First-principles data

Co-Cu-In compound CoCuIn [Cmcm], Sn atom occupying an In lattice site, 1 out of 8 by LDA → DOS near E_F (about ±0.4 eV) 0.807 states/eV per atom, net spin magnetic moment per cell 0.068 μ_B, highest spin moment of any atom 1.097 μ_B
BiSb11Te12 [P-3m1], mid pair by r2SCAN+D3(BJ) → energy change ΔE on forming the pair from isolated defects -0.001 eV
face-centered cubic gold by LDA → DOS near E_F (about ±0.4 eV) 0.292 states/eV per atom
calcium hafnium nitride CaHfN2 [R-3m], (11-20) surface, 11.4 Å thick layer by HSE12s → calculated E_g (direct) 1.677 eV
Si6C5Ge [C222], neutral vacancy on the Si sublattice (4-fold site), 48-atom host supercell, chemical potentials taken from the elemental phases by GGA-PBEsol (remark: doubtful: the cell isn't fully relaxed) → E_form 6.0 eV
hafnium vanadium oxide HfVO4 [P2_1/c] by vdW-DF → highest spin moment of any atom 0.979 μ_B
CdGeN2 (cadmium germanium nitride), (010) slab, approximately 14 Å thick, indexed in the ordered unit cell, with Hg on the outermost Cd sites by HSE06 → calculated E_g (direct) 2.264 eV
Zr3Ir [C2], Cu substituting for Ir, 1 in 8 by LDA (remark: doubtful: it includes the strain energy of another functional's geometry) → substitutional energy 2.0 eV
Ru-Pt-Pd compound RuPt9Pd2 [P4/mmm] by r²SCAN → unit-cell edge length a 3.911 Å, lattice parameter c 11.80 Å
La-Pd-Sn compound LaPd4Sn2 [I4/mcm] by r2SCAN+D3(BJ)-ATM → DOS near E_F (about ±0.4 eV) 0.461 states/eV per atom
GaAlAsSb [R3m], neutral Sb-on-Al antisite (next to 3 As and 1 Sb), 32-atom host supercell by HSE06 → calculated occupied-unoccupied gap 0.000 eV
Ca-Mg-In compound Ca4MgIn3 [R-3m] by r2SCAN+SOC → DOS near E_F (about ±0.4 eV) 0.472 states/eV per atom
delafossite CuGaO2 [R-3m], Te substituting for Cu, 25% Te by HSE06 → calculated largest eigenvalue gap in the neighborhood of the Fermi level 1.419 eV, calculated occupied-unoccupied gap 0.000 eV; vs measured: undoped CuGaO2 (R-3m): band gap 2.55 eV (powder, optical absorption)
Ag2SiSeTe2 [Cmc2_1], (010) surface, 11.1 Å thick layer by vdW-DF3-opt1 → E_vac − E_VBM 5.2 eV
Mo-Pt-Cu compound MoPt5Cu4 [P4/mmm], (110) surface, 5.8 Å thick layer by vdW-DF-cx (remark: doubtful: it includes the strain energy of another functional's geometry) → surface energy per unit area 2.6 J/m²
Al-Cu compound AlCu, (010) slab, approximately 8 Å thick, indexed in the ordered unit cell, with Ti on the outermost Al sites by GGA-PBEsol → DOS near E_F (about ±0.2 eV) 0.896 states/eV per atom
Hf2SnS4Se2 [Cm] by LDA (remark: doubtful) → effective mass of electrons 0.69 m_e
Fe-Co-Pt-Ni compound Fe4Co4PtNi [Amm2] by PET-OMat-S (machine-learned potential) (remark: without LO-TO splitting) → maximum zone-center phonon frequency (no LO-TO splitting) 280 cm⁻¹
NiSi2 [Fm-3m], Rh substituting for Si, 1 in 32 by GGA-PBEsol → DOS near E_F (about ±0.4 eV) 0.260 states/eV per atom
CeMo2CSi2 [P4/mmm], neutral vacancy on the Ce sublattice, 24-atom host supercell by revTPSS → DOS near E_F (about ±0.4 eV) 0.844 states/eV per atom
cadmium mercury telluride CdHgTe2 [P2_1/c], two-dimensional structure, number of layers: 1 by HSE12 → calculated E_gap 2.3 eV
iridium germanide IrGe4 [P3_121], Au atom occupying an Ir lattice site, 1 out of 6 by HSE06 → DOS near E_F (about ±0.4 eV) 0.158 states/eV per atom
hafnium tantalum carbide HfTaC2 [P3m1], Nb atom occupying a Hf lattice site (site 1 of 3), 1 out of 9 by HSE06 → DOS near E_F (about ±0.4 eV) 0.204 states/eV per atom
scandium zirconium nitride ScZr4N5 [I4/m], (110) surface, 5.1 Å thick layer by r²SCAN → calculated E_gap 0.0 eV